At the r2SCAN meta-GGA level, ZrTaTi2Si4 in Pm shows a V/N of 16 Å^3/atom.

At the optB88-vdW level, Sc2B2AlN5 in R3m shows a V/N of 8 Å^3/atom.

At the DFT-LDA level, lithium hexafluorotitanate in Fm-3m shows a V/N of 11 Å^3/atom. When Li2TiF6 (P42/mnm) is measured, the volume is 10.64 Å³/atom (diffraction).

According to WC, rhodium aluminide in Cmme has a V/N of 14 Å^3/atom.

At the MS1 level, Nb2TiSiC4 in P3m1 (under uniaxial strain of +2.4% in the [11-20] direction) shows a V/N of 13 Å^3/atom.

At the DFT-LDA level, rock-salt SrO in Fm-3m (+0.5% uniaxial strain along [110]) shows a V/N of 16 Å^3/atom. In experiments on unstrained SrO (Fm-3m), the volume is 17.01 Å³/atom (diffraction).

According to PET-MAD-S 1.6 (machine-learned potential), Sc2Pd2AgAu in Amm2 has a V/N of 18 Å^3/atom.

According to PET-OMat-S (machine-learned potential), ScHfN in P-6m2 has a V/N of 16 Å^3/atom.